| compound | symmetry | system | method | remark | result | measured |
|---|---|---|---|---|---|---|
| Cs1 Sb1 Se2 | R3m, #160 | - | SCAN | - | calculated smallest direct gap 1.170 eV | - |
| S2 Se4 Sn3 | P-3m1, #164 | in the unit cell of Zr3S2Se4 | HSE12s | - | calculated smallest direct gap 1.606 eV | - |
| MgHg6Te7 | R3m | - | PET-OMAD-S (machine-learned potential) | - | formation energy -0.23 eV/atom | - |
| Mo1 Nb1 Se2 Te2 | P3m1, #156 | - | r²SCAN+rVV10 | without LO-TO splitting | highest zone-center phonon 312 cm-1 | - |
| L12 TaRh3 | - | -1.2% axial strain in the [001] direction | TM | - | density of states within about 0.2 eV of the Fermi level 0.503 states/eV per atom; mean Fermi velocity 5.361 10⁵ m/s; energy relative to the unstrained cell 2.251 meV/atom; uniaxial stress, positive in tension -4.030 GPa | - |
| ZrRu2Si | Fm-3m | - | PBEsol | - | lowest optical phonon at the zone centre (negative if imaginary) 219.1 cm⁻¹; mean lattice thermal conductivity at 300 K 15.09 W/(m K); mean lattice thermal conductivity at 300 K with a single isotope of each element 16.88 W/(m K) | - |
| Cu3 Ta1 | P4/mmm, #123 | - | N12-SX | - | density of states within about 0.2 eV of the Fermi level 0.422 states/eV per atom; mean Fermi velocity 7.113 10⁵ m/s | - |
| Cr2Mn | Cmcm | -0.8% biaxial strain in the (010) plane | PBEsol | without LO-TO splitting | highest zone-center phonon 339 cm-1 | - |
| Si1 Ta1 Zn2 | P4/mmm, #123 | - | r²SCAN+D3(BJ)-ATM | - | density of states within about 0.2 eV of the Fermi level 0.442 states/eV per atom; mean Fermi velocity 6.479 10⁵ m/s; Drude plasma energy (mean over directions) 6.994 eV; Drude plasma energy (in the basal plane) 7.486 eV; Drude plasma energy (along c) 5.889 eV; resistivity times mean free path, ρλ (mean over directions) 8.224 10⁻¹⁶ Ω m² | - |
| Ga2S2Te | I41md | - | PET-OMAD-S (machine-learned potential) | - | elastic constant C44 22.24 GPa; Poisson's ratio (Hill average) 0.212; longitudinal speed of sound in a polycrystal 3.538 km/s; transverse speed of sound in a polycrystal 2.138 km/s; elastic Debye temperature 240.3 K | - |
| ordered Al0.4In0.6P0.8Sb0.2 | R3m, #160 | - | PBEsol | - | lowest optical phonon at the zone centre (negative if imaginary) 28.00 cm⁻¹ | - |
| BaHfP2O8 | C2/m | +0.75% uniaxial strain along [001] | PET-OMat-S (machine-learned potential) | - | volume 15.5 Å³/atom | - |
| Ag1 O3 Ta1 | C2/m, #12 | +0.8% biaxial strain parallel to (010) | mBJ | - | calculated band gap 2.81 eV | - |
| Fe1 Ga1 | Pm-3m, #221 | - | mTASK | - | density of states within about 0.2 eV of the Fermi level 0.834 states/eV per atom; mean Fermi velocity 4.106 10⁵ m/s; spin polarisation near the Fermi level -78.97 %; largest spin moment on one atom 2.664 μB | - |
| B8 BaO | - | -3% biaxial strain parallel to (11-20) | r2SCAN | without LO-TO splitting | highest zone-center phonon 450 cm-1 | unstrained BaO (Fm-3m): highest zone-centre phonon 146 cm⁻¹ (infrared TO mode) |
| ordered CdS0.8Te0.2 | R3m, #160 | - | r²SCAN+D3(BJ) | - | calculated smallest direct gap 0.218 eV | CdS0.8Te0.2 (alloy, wurtzite, P63mc): optical gap 2.0 eV (film, direct allowed transition, optical transmission) |